Computed values

1. AgZn<sub>3</sub>InS<sub>5</sub> (No. 1), at 1 GPa: r2SCAN (remark: without LO-TO splitting) highest Γ-point phonon frequency 352 1/cm
2. Li<sub>6</sub>As<sub>2</sub>O<sub>6</sub>SeS (No. 146): r2SCAN (remark: without LO-TO splitting) highest Γ-point phonon frequency 1045 1/cm
3. RbAgAsCl<sub>6</sub> (No. 5), in the unit cell of KAgAsCl<sub>6</sub>: PBEsol (remark: without LO-TO splitting) highest Γ-point phonon frequency 289 1/cm
4. SrTi<sub>2</sub>C<sub>2</sub> (No. 139), in the unit cell of SrMn<sub>2</sub>C<sub>2</sub>: HSE06 (remark: without LO-TO splitting) highest Γ-point phonon frequency 689 1/cm
5. Ti<sub>2</sub>Bi (No. 139): PET-MAD-S 1.6 (machine-learned potential) (remark: without LO-TO splitting) highest Γ-point phonon frequency 251 1/cm
6. Pd<sub>5</sub>Sn (No. 155): PET-OMat-S (machine-learned potential) (remark: without LO-TO splitting) highest Γ-point phonon frequency 189 1/cm
7. Ta<sub>2</sub>AlCo<sub>5</sub> (No. 21): r2SCAN (remark: without LO-TO splitting) highest Γ-point phonon frequency 380 1/cm
8. Cs<sub>2</sub>BaCl<sub>4</sub> (No. 139): PBEsol (remark: without LO-TO splitting) highest Γ-point phonon frequency 228 1/cm
9. BaCa<sub>2</sub>Zn<sub>2</sub> (No. 65): HSE12s (remark: without LO-TO splitting) highest Γ-point phonon frequency 166 1/cm
10. AgInTe<sub>2</sub> (No. 160): LDA (remark: without LO-TO splitting) highest Γ-point phonon frequency 184 1/cm [expt.: AgInTe2 (I-42d): highest zone-centre phonon = 168 cm⁻¹ (far-infrared reflectivity)]
11. L12 TiRh<sub>3</sub>, -1.5% [001] uniaxial strain: r2SCAN (remark: without LO-TO splitting) highest Γ-point phonon frequency 225 1/cm
12. Cd2Zn3S2Te3 (R3m), at 1.5 GPa: MACE-MPA-0 (machine-learned potential) (remark: without LO-TO splitting) highest Γ-point phonon frequency 286 1/cm
13. chalcopyrite ZnSnP<sub>2</sub> (No. 122), +1% equibiaxial strain in (001): PBEsol (remark: without LO-TO splitting) highest Γ-point phonon frequency 345 1/cm
14. NaRa<sub>2</sub>O<sub>6</sub>Br (No. 225), -1.5% biaxial strain in (001), no Poisson relaxation: HSE06 (remark: without LO-TO splitting) highest Γ-point phonon frequency 684 1/cm
15. ordered In<sub>2.5</sub>Ga<sub>0.5</sub>S<sub>4</sub> (No. 82), -2% [110] uniaxial strain: PBEsol (remark: without LO-TO splitting) highest Γ-point phonon frequency 324 1/cm
16. Ag2InAlTe2Se2 (P1): MACE-MPA-0 (machine-learned potential) (remark: without LO-TO splitting) highest Γ-point phonon frequency 306 1/cm
17. SrPdO3 (P6322): SevenNet-0 (machine-learned potential) (remark: without LO-TO splitting) highest Γ-point phonon frequency 592 1/cm
18. SbNbO<sub>4</sub> (No. 36), +0.8% equibiaxial strain in (001): PET-MAD-S 1.6+D3(BJ) (machine-learned potential) (remark: without LO-TO splitting) highest Γ-point phonon frequency 862 1/cm
19. SrIrGe2 (R-3m), +1.5% biaxial strain in the (0001) plane: HSE06 (remark: without LO-TO splitting) highest Γ-point phonon frequency 190 1/cm
20. stannite Cu<sub>2</sub>HgSiTe<sub>4</sub>, +1.6% [100] uniaxial strain: r2SCAN (remark: without LO-TO splitting) highest Γ-point phonon frequency 347 1/cm
21. FeGa<sub>2</sub>Si (No. 194), -3.6% biaxial strain in (0001), no Poisson relaxation: HSE06 (remark: without LO-TO splitting) highest Γ-point phonon frequency 464 1/cm
22. Sn<sub>2</sub>Ge<sub>3</sub>C (No. 8): PET-OMAD-S (machine-learned potential) (remark: without LO-TO splitting) highest Γ-point phonon frequency 598 1/cm
23. ordered Mg<sub>0.75</sub>Cd<sub>0.25</sub>Te (No. 215): BLYP (remark: without LO-TO splitting) highest Γ-point phonon frequency 249 1/cm
24. W2TaMo3 (P4mm): EAM (force field) (remark: without LO-TO splitting) highest Γ-point phonon frequency 231 1/cm